First-principles data

Within ensemble Monte Carlo (on r2SCAN's valleys corrected by HSE06), ZnMoO4 (P2/c) is found to have an electron drift velocity at 300 kV/cm of 0.75 10⁷ cm/s.

The (0001) surface of CaNb2N3 (P63/mcm) was studied in DFT-r2SCAN, where its surface energy γ equals 2.07 J/m2.

Within DFT-r2SCAN, SbCl$_2$F (P2$_1$/c) is found to have a D$_{calc}$ of 3.34 g/cm³, a ΔE vs. competing phases of 15 meV/atom and an atomization energy per atom of 3.01 eV atom⁻¹.

BaCu$_2$O$_2$ (I4$_1$/amd) was studied in a photodiode's simulation (drift-diffusion, with HSE06's gap and AMSET on r2SCAN's bands), where its PD bandwidth equals 2.21 GHz, its bandwidth-efficiency product (BEP) equals 2.21 GHz, its saturation photocurrent density equals 192.5 A/cm² and its QE (λ = 193 nm) equals 100 %.

Within linear response in r2SCAN, SrLa$_2$Ga$_6$ (P6/mmm) (spin-orbit: if heavy) is found to have a λ$_e$-ph of 0.41.

The (11-1) surface of La6Ga11TaO28 (C2) was studied in DFT-r2SCAN, where its surface energy γ equals 1.05 J/m2.

rutile TiO$_2$ (P4$_2$/mnm) was studied in r2SCAN+rVV10, where its ΔE$_f$ equals -3.37 eV atom⁻¹. Experimentally, TiO2 (P42/mnm) has a formation enthalpy of -943.9 kJ/mol, or -3.261 eV/atom (298 K, CODATA review of thermochemical data).

RhTe (P6$_3$/mmc) was studied in r2SCAN+rVV10, where its current spin polarization P (majority minus minority) equals 0.00 %, its RMS Fermi velocity v$_F$,rms equals 6.64 10⁵ m/s, its minimum plasma frequency over all directions equals 5.20 eV, its bulk resistivity times mean free path, ρ$_{0λ}$ equals 11.0 10⁻¹⁶ Ω m², its (ρλ)_min (best transport axis) equals 8.8 10⁻¹⁶ Ω m² and its ρ$_{0λ}$ along the worst transport axis equals 12.5 10⁻¹⁶ Ω m².

Within DFT-HSE06, Ag2GaBSe4 (I-4) is found to have a lattice thermal conductivity κ$_a$ at 300 K (Boltzmann transport, HSE06 hybrid functional) of 0.94 W/(m K), a lattice contribution to the thermal conductivity along b at 300 K (Boltzmann transport, HSE06 hybrid functional) of 0.94 W/(m K), a HSE06 lattice thermal conductivity κ$_{lat}$ in the c direction at 300 K from the phonon Boltzmann equation of 0.74 W/(m K), a mean free path above which phonons carry half of the heat at 300 K (Boltzmann transport, HSE06) of 11.7 nm, a direction-averaged LTC in the isotopically pure limit at 300 K (phonon BTE at the HSE06 level) of 0.88 W/(m K) and a relative weight of the four-phonon channel in the scattering of phonons that carry heat, from HSE06-based Boltzmann transport at 300 K of 25.0 %.

Y$_{12}$Cu$_5$Bi (Immm) was studied in DFT-r2SCAN, where its D$_{calc}$ equals 5.60 g/cm³, its ΔE vs. competing phases equals 22 meV/atom, its atomization energy per atom equals 4.21 eV atom⁻¹ and its electronic DOS g(E$_F$) equals 0.83 per eV per atom.

InVO4 (Cmcm) was studied in DD-RSH-CAM with spin-orbit coupling, where its theoretical E$_g$^dir − E$_g$ (DD-RSH-CAM) equals 0.00 eV.

Ba$_3$Ge$_2$As$_4$ (P2$_1$/c) was studied in HSE06 with spin-orbit coupling where it matters, over all directions, where its m$_e$* equals 0.72 m₀.

The (001) surface of Hg2Ge2AsP3 (C2) was studied in DFT-r2SCAN, where its surface energy γ equals 0.57 J/m2.

Within DFT-r2SCAN, InSn$_4$Te$_5$ (R$\bar{3}$m) is found to have a net magnetic moment μ of 0.00 Bohr magnetons per atom.

BiPt$_2$Te$_3$ (P3m1) was studied in r2SCAN+rVV10, where its ΔE$_f$ equals -0.40 eV atom⁻¹.

Within r2SCAN, from the Fermi surface, KPtPb$_4$ (Immm) is found to have an average plasma frequency of 2.53 eV.

Within DFT-r2SCAN, RbAgHfTe$_3$ (P2$_1$/m) is found to have a lattice thermal conductivity κ$_a$ at 300 K from r2SCAN BTE calculations of 0.50 W/(m K), a BTE-calculated b-direction phonon thermal conductivity κ$_{ph}$ at 300 K in r2SCAN of 1.44 W/(m K), a c-axis lattice thermal conductivity at 300 K from the Boltzmann transport equation with r2SCAN of 0.64 W/(m K), a Λ$_{50}$ at 300 K (phonon BTE, r2SCAN) of 21.7 nm, a Tr(κ$_L$)/3 of the isotopically pure material at 300 K (BTE, r2SCAN functional) of 0.94 W/(m K) and a four-phonon scattering fraction for heat-carrying modes at 300 K from the Boltzmann transport equation with r2SCAN of 11.3 %.

Within r2SCAN+rVV10, Mg$_2$SnSiP$_4$ (I$\bar{4}$) is found to have a highest AO figure of merit for longitudinal acoustic waves of 10.00 10⁻¹⁵ s³/kg, a largest Brillouin scattering figure of merit n⁷p²/ρv of 15.8 10⁻⁹ m² s/kg, a pressure dependence of the mean index of refraction d⟨n⟩/dP of -4.87 10⁻³ per GPa and a largest stress-optical coefficient of 29.72 per TPa.

Within DFT-r2SCAN, Cu2Al2Te3S (C2) is found to have a lattice thermal conductivity along the most conductive direction at 300 K (BTE, r2SCAN) of 7.61 W/(m K).

Hf$_3$Nb$_2$B$_6$ (Cmmm) was studied in r2SCAN with the coupling to phonons, where its γ (r2SCAN) equals 9.76 mJ/(mol K²).

Within r2SCAN+D4, La$_2$Au (Pnma) is found to have an intermediate-to-maximum principal plasma frequency ratio of 0.98 and a solar absorptance of a flat surface of 37 %.

Within r2SCAN, from the elastic constants, ThOS (P4/nmm) is found to have a compressional wave speed in the polycrystal of 5.20 km/s, a polycrystalline transverse sound velocity of 2.80 km/s and an elastic Debye temperature of 356 K.

Within DFT-r2SCAN, BaLaPb$_6$ (P4/mmm) is found to have a mean atomic volume of 31.7 Å^3/atom.

ZnC$_2$O$_4$ (P2$_1$/c) was studied in DFT-r2SCAN, where its ΔE$_f$ equals -1.34 eV atom⁻¹. Measurements on it find a formation enthalpy of -984.7 kJ/mol (powder).

Within Boltzmann equation in the hybrid HSE06, Ti$_2$VO$_5$ (C2/c) (temperature: 300) is found to have an average phonon broadening relative to mode frequency at 300 K from the BTE with the HSE06 hybrid functional of 2.15 % and an off-diagonal share of the lattice thermal conductivity at 300 K in an HSE06 BTE calculation of 7.08 %.

Within r2SCAN+rVV10, CaBi$_2$Te$_4$ (R$\bar{3}$m) is found to have a D$_{calc}$ of 6.67 g/cm³, a ΔE vs. competing phases of 23 meV/atom and an atomization energy per atom of 3.19 eV atom⁻¹.

BaSm$_2$O$_4$ (Pnma) was studied in r2SCANh, where its static relative permittivity equals 20.1.

CaNi2Si (P63/mmc) was studied in DFT-r2SCAN, where its bulk modulus equals 89 GPa.

Within DFT-HSE06, Sc$_4$OsCl$_4$ (C2/c) is found to have a theoretical VBM–CBM gap of 1.43 eV.

Within Boltzmann equation in PET-OMat, on a structure that the potential relaxed and DFT didn't, Li$_3$CuO$_3$ (P4$_2$/mnm) (temperature: 300) is found to have an average lattice thermal conductivity at 300 K from the Boltzmann transport equation with a machine-learned potential of 4.95 W/(m K), a lattice thermal conductivity along the most conductive direction at 300 K from the Boltzmann transport equation with a machine-learned potential of 5.29 W/(m K), a lattice contribution to the thermal conductivity at 300 K, minimized over direction (Boltzmann equation, ML interatomic potential) of 4.27 W/(m K), a lattice thermal conductivity anisotropy ratio κ$_{max}$/κ$_{min}$ at 300 K (BTE, machine-learned potential) of 1.24, a mean phonon thermal conductivity κ$_{ph}$ at 300 K for isotopically pure material (Boltzmann transport, machine-learned force field) of 4.98 W/(m K) and an average phonon linewidth as a percentage of frequency at 300 K from a BTE calculation with a machine learning potential (MLP) of 5.31 %.

Within r2SCAN+U, Y$_6$Cu$_{11}$O$_{24}$ (P$\bar{1}$) is found to have a bulk modulus of 155 GPa.

Within r2SCAN+U, ilmenite-type MnSnO$_3$ is found to have a modulus of elasticity in shear of 57 GPa and a modulus of elasticity of 152 GPa.